DFT results

Within r²SCAN+rVV10, TiO2 (space group P-31m) is found to have a lowest optical vibration of -44 cm⁻¹.
Cs2GeI4 (space group Fmm2) was studied in HSE06 with spin-orbit coupling, where its excess of the least direct gap over the band gap by HSE06 with spin-orbit coupling equals 0.00 eV and its narrowing of HSE06's band gap by spin-orbit coupling equals 0.13 eV.
Cs2CuScBr6 (space group Fm-3m) was studied in r2SCAN, where its energy of formation equals -1.69 eV per atom.
orthorhombic AlNaSe₂ (space group Pna2₁, orthorhombic) was studied in r2SCAN, where its energy of formation equals -1.22 eV per atom.
Experiment gives GaSe (P-6m2) a hole mass of 1.1 m_e (epsilon (AB stacking), in the basal plane, 85 K, ARPES). epsilon-gallium selenide was studied in r²SCAN+D4, averaged at 300 K, where its mean hole mass equals 0.40 mₑ.
Within PBEsol, hexagonal Au₂PtCs₃ (space group P6₃/mmc, hexagonal) is found to have a net moment of 0.00 μB per atom.
Within G₀W₀@r²SCAN (with r²SCAN's spin-orbit coupling added), triclinic Mo₂Tl₂O₇ (space group P1̄, triclinic) is found to have a theoretical least direct gap by G0W0 with spin-orbit coupling of 4.32 eV and a theoretical excess of the least direct gap over the band gap by G0W0 with spin-orbit coupling of 0.06 eV.
Within r2SCAN, hexagonal Rh₃LuB₂ (space group P6/mmm, hexagonal) is found to have a highest vibration at Γ, without the longitudinal shift of 606 cm⁻¹, a lowest optical vibration of 70 cm⁻¹ and a frequency of Lu in step with its own copies of 74 cm⁻¹.
Experiment gives InN (P63mc) a band gap of 0.7 eV (300 K, direct). rock-salt InN (space group Fm-3m) was studied in r2SCAN, where its theoretical least direct gap equals 1.26 eV.
trigonal SnMgGeTe₃ (space group P3m1, trigonal) was studied in r2SCAN, where its electronic permittivity equals 23.59.
Experimentally, Be (hcp, P63/mmc) has a density of 1.86 g/cm³ and a cohesive energy of 322 kJ/mol (heat of atomization). hexagonal beryllium (space group P6₃/mmc, hexagonal) was studied in r2SCAN, where its density equals 1.83 g/cm³, its energy above competing phases equals 76 meV/atom, its cohesive energy equals 3.72 eV/atom and its states at Fermi level equals 0.06 per eV per atom.
monoclinic In₅TlS₈ (space group Cm, monoclinic) was studied in r2SCAN, where its density-of-states mass of the electrons equals 0.84 mₑ, its electron mass in the lightest direction equals 0.37 mₑ, its electron mass in the heaviest direction equals 1.50 mₑ, its electrons' distance to the next band at their edge equals 0.66 eV, its density-of-states mass of the holes equals 3.84 mₑ and its hole mass in the lightest direction equals 0.94 mₑ.
Within r2SCAN, triclinic VWO₆H (space group P1, triclinic) is found to have a density of 5.42 g/cm³, an energy above competing phases of 42 meV/atom and a cohesive energy of 5.68 eV/atom.
Within HSE06, cubic strontium hydride fluoride (space group F4̄3m, cubic) is found to have a theoretical band gap of 5.87 eV.
monoclinic IrPtBa₂N₂ (space group C2/m, monoclinic) was studied in r2SCAN (remark: the magnetic order is undecided), where its net moment equals 0.05 μB per atom.
rhombohedral Pd₇Ca₃B₂ (space group R3̄m, rhombohedral) was studied in r²SCAN, for the best-conducting or the mean polarisation, where its energy of the lowest plasmon for the best-conducting or the mean polarisation equals 9.32 eV.
Within HSE06, K2LaYO4 (space group C2/m) is found to have a theoretical band gap of 5.17 eV.
orthorhombic AlZnCu₂ (space group Pnma, orthorhombic) was studied in a learned potential, quasi-harmonic to first order, on a structure that the potential relaxed and DFT didn't, where its mean linear thermal expansion at 300 K by a learned potential equals 17.2 10⁻⁶/K, its mean Grüneisen parameter at 300 K by a learned potential equals 2.00, its thermal pressure coefficient at 300 K by a learned potential equals 5.97 MPa/K, its thermal expansion along a at 300 K by a learned potential equals 19.2 10⁻⁶/K, its thermal expansion along b at 300 K by a learned potential equals 13.5 10⁻⁶/K and its thermal expansion along c at 300 K by a learned potential equals 18.9 10⁻⁶/K.
Experimentally, MgBaGe (anti-PbFCl type, P4/nmm) has a density of 4.56 g/cm³ (from cell volume, X-ray). Within r2SCAN, orthorhombic MgBaGe (space group Pnma, orthorhombic) is found to have a density of 4.54 g/cm³, an energy above competing phases of 51 meV/atom and a cohesive energy of 3.13 eV/atom.
Ca2AuIn (space group Fm-3m) was studied in r2SCAN, where its net moment equals 0.00 μB per atom.
Experimentally, CdK4P2 (R-3m) has a highest zone-centre phonon of 355 cm⁻¹ (powder, far-infrared absorption). rhombohedral CdK₄P₂ (space group R3̄m, rhombohedral) (element: K) was studied in PBEsol, harmonic, where its frequency of the lowest optical phonon at the zone's centre by PBEsol (negative if imaginary) equals 52 cm⁻¹, its highest phonon at Γ without the LO shift by PBEsol equals 344 cm⁻¹, its lowest phonon among the waves that double the cell (negative if imaginary) by PBEsol equals 30 cm⁻¹, its most imaginary phonon (negative, or 0 if there is none) by PBEsol equals 0 cm⁻¹, its top of the phonon spectrum by PBEsol equals 372 cm⁻¹ and its mean phonon frequency by PBEsol equals 123 cm⁻¹.
trigonal HgAs₂O₆ (space group P3̄1m, trigonal) was studied in r²SCAN, averaged at 300 K, where its mean hole mass equals 1.05 mₑ.
CaTcRuP2 (space group I-4m2) was studied in r2SCAN, where its density equals 6.08 g/cm³, its cohesive energy equals 5.23 eV/atom and its states at Fermi level equals 0.544 per eV per atom.
Within r²SCAN+rVV10, triclinic BeCN₂ (space group P1, triclinic) is found to have a density-of-states mass of the electrons of 0.98 mₑ, an electron mass in the lightest direction of 0.26 mₑ, an electron mass in the heaviest direction of 2.91 mₑ, an electrons' distance to the next band at their edge of 4.69 eV, a density-of-states mass of the holes of 2.93 mₑ and a hole mass in the lightest direction of 0.69 mₑ.
monoclinic LiTeF₅ (space group C2, monoclinic) was studied in r2SCAN, where its net moment equals 0.00 μB per atom.
Within r²SCAN+rVV10, tetragonal AgLuTe₂ (space group P4̄2₁m, tetragonal) is found to have a lowest optical vibration at Γ of 37 cm⁻¹ and a top vibration frequency of 164 cm⁻¹.
BaZn2Al2 (space group I4/mmm) was studied in r²SCAN, from the optical spectrum, where its plasma energy of the free electrons equals 5.38 eV.
rhombohedral Sn₂Ag₂SrTe₄ (space group R3̄m, rhombohedral) was studied in HSE06, where its theoretical least direct gap equals 1.31 eV.
Within r2SCAN, orthorhombic NiTiHf (space group Fmmm, orthorhombic) is found to have a density of 9.74 g/cm³, an energy above competing phases of 70 meV/atom, a cohesive energy of 5.50 eV/atom and a states at Fermi level of 0.94 per eV per atom.
Within r²SCAN+D4, hexagonal Ti₂Bi₂S₅ (space group P6̄m2, hexagonal) is found to have an energy of formation of -0.99 eV per atom.
Within r2SCAN, rhombohedral AgCsCl₂ (space group R3̄m, rhombohedral) is found to have an electronic permittivity of 3.16, a lowest optical vibration of 49 cm⁻¹, a highest vibration at Γ, with the longitudinal shift of 181 cm⁻¹ and a frequency of Ag with the other atoms held of 57 cm⁻¹.
Within r²SCAN+rVV10, orthorhombic K₂NaB₃F₁₂ (space group P2₁2₁2₁, orthorhombic) is found to have a static permittivity of 3.6.